{"compound": "ordered AlSe0.5S0.5", "space_group": "No. 160", "system": "two-dimensional (2D) nanosheet, 2-layer stack", "method": "PBE0@PBE", "remark": "doubtful", "electron affinity χ [eV]": 3.48}
{"compound": "WGeSi", "system": "(110) film, about 9 Å thick, with Sn for the outermost Ge", "method": "PBEsol", "density of states N(E) averaged over approximately E_F ± 0.2 eV [states/eV per atom]": 0.709}
{"compound": "ordered Sn0.5Ge0.5N(010)", "space_group": "No. 46", "system": "3.9-Å-thick slab", "method": "LDA", "electron affinity χ [eV]": 4.25}
{"compound": "K2RhF6", "space_group": "P-3m1", "system": "(10-10) surface, 4.9 Å film", "method": "PBEsol", "magnetization M [μB/atom]": 0.11}
{"compound": "ordered Mg0.125Zn0.125Cd0.75S0.375Se0.625", "space_group": "No. 8", "method": "PBE", "average distance d_avg from Mg to the 4 nearest atoms [Å]": 2.580, "average distance d_avg from Zn to the 4 nearest atoms [Å]": 2.494}
{"compound": "YPtBi", "space_group": "F-43m", "system": "Ag substituting for Pt, 1 in 8", "method": "PBEsol", "remark": "doubtful", "substitution energy E_sub [eV]": 1.91}
{"compound": "ordered MoSe1.5Te0.5", "space_group": "No. 8", "method": "PBE+D3(BJ)", "theoretical smallest direct gap [eV]": 1.062, "experimental value": "MoSe1.5Te0.5 (alloy, P63/mmc): optical gap 1.42 eV (1 layer, photoluminescence peak)"}
{"compound": "cubic perovskite SrSnO3", "system": "substitutional Bi on the Sn site (BiSn), on 1 of 8 sublattice sites", "method": "PBE", "remark": "doubtful", "total magnetic moment per cell [Bohr magnetons]": 0.408, "maximum local spin moment [Bohr magnetons]": 0.045}
{"compound": "Co4NiPt2Cu5", "space_group": "No. 25", "method": "r²SCAN", "remark": "doubtful: it includes the strain energy of another functional's geometry", "formation enthalpy [eV/atom]": 0.03}
{"compound": "antifluorite K2Se", "method": "LDA", "VRH shear modulus G [GPa]": 8.87, "Hill-averaged Young's modulus [GPa]": 23.38, "elastic constant C11 [GPa]": 35.42, "elastic constant C12 [GPa]": 14.27, "elastic constant C44 [GPa]": 7.88}
{"compound": "AgGaO2(11-20)", "space_group": "No. 156", "system": "8.0-Å-thick slab", "method": "WC", "remark": "doubtful: the cells may differ in a second way, such as a distortion that only some of them made, so their differences needn't come from the stated change", "theoretical smallest direct gap [eV]": 0.791, "experimental value": "bulk AgGaO2 (β, cristobalite structure, Pna21): band gap 2.18 eV"}
{"compound": "HfZrC", "space_group": "No. 31", "system": "substitutional Mo on the Hf site (MoHf), on 1 of 8 sublattice sites", "method": "r²SCAN", "lattice constant a [Å]": 3.357, "b lattice parameter [Å]": 5.432, "c-axis lattice parameter [Å]": 5.419, "mean dopant–neighbour distance over the 3 closest atoms [Å]": 2.171, "relative change in mean atomic volume [%]": -1.833}
{"compound": "ordered Mg0.8Zn0.2O(010)", "space_group": "No. 71", "system": "6.3-Å-thick slab", "method": "LDA", "remark": "doubtful: it includes the strain energy of another functional's geometry", "γ_surf [J m⁻²]": 1.20}
{"compound": "low quartz (SiO2)", "system": "(0001)-oriented surface, 7.3-Å-thick slab", "method": "r²SCAN", "valence band maximum below the vacuum level [eV]": 8.77, "experimental value": "SiO2 (amorphous): ionisation energy 9.4 eV"}
{"compound": "ZrAl2Ru3", "space_group": "No. 164", "method": "AM05", "remark": "doubtful: it includes the strain energy of another functional's geometry", "formation enthalpy [eV/atom]": -0.64}
{"compound": "Hf2ZrTa3N6", "space_group": "No. 156", "system": "neutral Hf on the Ta site (HfTa) (site 1 of 3), simulation box of 48 atoms", "method": "r²SCAN", "mean outward NN displacement Δr around the defect [Å]": 0.035, "largest host-atom relaxation distance [Å]": 0.036}
{"compound": "YNbO4(001)", "space_group": "No. 13", "system": "5.3-Å-thick slab", "method": "HSE06@PBE", "theoretical bandgap [eV]": 6.03, "experimental value": "bulk YNbO4 (C2/c): band gap 4.4 eV (transmittance)"}
{"compound": "Ca2AsH", "space_group": "No. 123", "system": "neutral As self-interstitial (As_i), 32-site supercell, all Δμ = 0 relative to the elemental phases", "method": "optB88-vdW", "remark": "doubtful: it includes the strain energy of another functional's geometry", "ΔE_f [eV]": 1.68}
{"compound": "Cu4BiAsP2S4", "space_group": "No. 6", "method": "PET-MAD-S 1.6 (machine-learned potential)", "formation enthalpy [eV/atom]": -0.24}
{"compound": "TaWMoN3", "space_group": "No. 156", "system": "substitutional vanadium on the W site, on 1 of 4 sublattice sites", "method": "PET-MAD-S 1.6 (machine-learned potential)", "substitution energy E_sub [eV]": -2.66}
{"compound": "CoAuIn2Al2", "space_group": "No. 166", "method": "PET-OMat-S (machine-learned potential)", "remark": "without LO-TO splitting", "highest-frequency Γ mode without LO–TO splitting [cm⁻¹]": 335}
{"compound": "RuB2(100)", "space_group": "No. 59", "system": "4.3-Å-thick slab", "method": "PBEsol", "remark": "doubtful", "WF [eV]": 5.01}
{"compound": "Ge2Sb2Se2S3", "space_group": "Cm", "method": "r²SCAN", "remark": "doubtful", "theoretical bandgap [eV]": 0.32}
{"compound": "ScNbS2Se2", "space_group": "No. 6", "method": "rev-vdW-DF2", "average volume per atom [Å3/atom]": 22.0}
{"compound": "rock salt NaF", "method": "PBEsol", "formation enthalpy [eV/atom]": -2.69, "experimental value": "formation enthalpy -575.4 kJ/mol (298 K, NIST-JANAF thermochemical tables)"}
{"compound": "PbSb2O6(11-20)", "space_group": "No. 162", "system": "5.4-Å-thick slab", "method": "HSE06", "electron affinity χ [eV]": 4.05}
{"compound": "Ca2Si3B", "space_group": "No. 155", "method": "PET-MAD-S 1.6 (machine-learned potential)", "formation enthalpy [eV/atom]": -0.34}
{"compound": "CuPt-ordered InP0.5As0.5", "space_group": "No. 160", "method": "HSE06@PBE", "theoretical bandgap [eV]": 0.73}
{"compound": "Ga2AlN3", "space_group": "No. 8", "method": "PBEsol", "lattice constant a [Å]": 11.62, "b lattice parameter [Å]": 3.158, "c-axis lattice parameter [Å]": 7.494}
{"compound": "InGaAlP3", "space_group": "No. 156", "system": "substitutional Mg on the In site (MgIn), biaxially strained by +1% in the ordered crystal's own (0001) plane, 1 out of 4", "method": "PBEsol", "substitution energy E_sub [eV]": 0.20}
{"compound": "RuCoNiAl", "space_group": "F-43m", "system": "neutral Ni-on-Co antisite, 32-atom cell", "method": "PBEsol", "density of states N(E) averaged over approximately E_F ± 0.4 eV [states/eV per atom]": 1.173, "DOS spin polarization near E_F [%]": -15.64, "total magnetic moment per cell [Bohr magnetons]": 15.33, "maximum local spin moment [Bohr magnetons]": 1.015}
{"compound": "bcc Fe(001)", "space_group": "No. 229", "system": "9.8-Å-thick slab", "method": "WC", "density of states N(E) averaged over approximately E_F ± 0.2 eV [states/eV per atom]": 1.203, "DOS spin polarization near E_F [%]": -7.06, "maximum local spin moment [Bohr magnetons]": 2.876}